First-principles data

With PBEsol, we obtain for Ge5SiN8 [Pm] (remark: doubtful: it includes the strain energy of another functional's geometry) an E$_{form}$ of -0.37 eV atom⁻¹.

Calculations on ordered In$_{0.5}$Ga$_{0.5}$Te [No. 164] with PET-OMAD-S+D3(BJ) (machine-learned potential) yield a volume per atom of 30.3 Å^3/atom.

Calculations on pyrite-type CdS2 [Pa-3] with rSCAN yield a calculated smallest direct gap of 1.843 eV.

With revPBE+D3(BJ), we obtain for ordered Ge$_{0.5}$Si$_{0.5}$C [No. 187] (P = 4 GPa) a volume per atom of 13.1 Å^3/atom.

Calculations on ordered ZnSe$_{0.5}$Te$_{0.5}$ [No. 115] with PBEsol yield a min. optical phonon freq. at Γ (imag. as negative) of 56.47 cm-1.

With rev-vdW-DF2, we obtain for ordered W$_{0.5}$Mo$_{0.5}$Se$_{0.5}$Te$_{1.5}$ [No. 156] ((0001) in-plane biaxial strain of -2.25%) a calculated smallest direct gap of 0.928 eV.

With SevenNet-l3i5 (machine-learned potential), we obtain for ordered Mg$_{0.75}$Cd$_{0.125}$Zn$_{0.125}$O [No. 123] (-1% uniaxial strain parallel to [001]) a volume per atom of 10.4 Å^3/atom.

With PBE, we obtain for Zr3TaAl2C2 [P3m1] a volume per atom of 16.6 Å^3/atom.

With PET-OMat-S+D3(BJ) (machine-learned potential), we obtain for GaBP$_2$ [No. 160] a volume per atom of 15.6 Å^3/atom.

Calculations on ordered CuIn$_{0.5}$Ga$_{0.5}$O$_2$ [No. 10] (-2% uniaxial strain parallel to [100]) with LDA yield a m$_e$* of 0.49 m_e.

With rigid-ion Morse (force field), we obtain for ordered Mg$_{0.5}$Zn$_{0.5}$O [No. 115] (+3.6% shear, axes [110] and [001]) (remark: without LO-TO splitting) a maximum zone-center phonon frequency (no LO-TO splitting) of 667 cm-1.

Calculations on Mg$_2$CdZn$_3$O$_6$ [No. 146] with PBEsol yield a volume per atom of 12.4 Å^3/atom.

Calculations on AuIn$_2$ [No. 164] with PBEsol yield a second-order elastic constant C$_{13}$ of 58.24 GPa, a second-order elastic constant C$_{33}$ of 118.6 GPa, a second-order elastic constant C$_{44}$ of 21.52 GPa, a VRH Poisson's ratio of 0.378, a longitudinal sound velocity v$_l$ (polycrystalline) of 2.632 km s⁻¹ and a transverse elastic wave velocity in the polycrystal of 1.165 km s⁻¹.

Calculations on α-CsCl [Pm-3m] (-1.5% biaxial strain in the (111) plane) with PET-MAD-S 1.6 (machine-learned potential) yield a volume per atom of 34.7 Å^3/atom. Experimentally, unstrained CsCl (Pm-3m) has a volume of 35.04 Å³/atom (diffraction).

With GW (G0W0 from PBE), we obtain for B1 barium monoxide a calculated smallest direct gap of 3.240 eV. Experimentally, BaO (Fm-3m) has a smallest direct gap of 3.98 eV (NaCl type, single crystal, 2 K, direct gap at X point).

Calculations on HfZrSi2O8 [I-4m2] (-4.5% biaxial strain in the (110) plane) with PBEsol yield an ε$_{zz}$ (z normal to the (110) plane) of 5.471 %.